crystal, symmetry, system, theory, remark, result, measured
Mn3Pt2, "P4/mmm, No. 123", -, DFT (r2SCAN), not the ground state, net moment 2.6 μB per atom, -
Hg2Zn4TeSSe4, C2, +1.2% shear strain between [100] and [010], DD-r²SCANH, -, calculated smallest direct gap 1.438 eV, -
Lu2Si2O7, "C2/m, No. 12", under an applied pressure of 8 GPa, DFT (PBEsol), -, volume 12 Å³ per atom, "Lu2Si2O7 (C2/m) at ambient pressure: volume 12.51 Å³/atom (293 K, diffraction)"
HfCrAg, P4/nmm, on the lattice of HfNbAg, MACE-MPA-0 (machine-learned potential), without LO-TO splitting, top optical phonon 137 cm⁻¹, -
CrGaS3, Cmc21, -, r²SCAN+rVV10, -, calculated band gap 1.4 eV, -
SeO2, "Pmc21, No. 26", -, rVV10, without LO-TO splitting, top optical phonon 856 cm⁻¹, -
HfSn2PtS8, "C2/m, No. 12", -, LDA (VWN), -, calculated band gap 0.6 eV, -
LaAg3In2, "Cmmm, No. 65", -, DFT (r2SCAN), -, energy of formation -0.3 eV per atom, -
TiRuTe, "F-43m, No. 216", in the unit cell of TiFeTe, B3LYP, -, calculated band gap 2.1 eV, -
rhombohedral Ni3C, -, "+2.4% biaxial strain in (0001), no Poisson relaxation", MACE-MPA-0 (machine-learned potential), -, "energy relative to the unstrained cell 15.23 meV/atom; mean in-plane stress, positive in tension 9.714 GPa", -
CdAlAsO, Pca21, -, PBEsol0, -, volume 18 Å³ per atom, -
MgCdSe2, "Cm, No. 8", under an applied pressure of 1 GPa, DFT (r2SCAN), -, static permittivity 8, -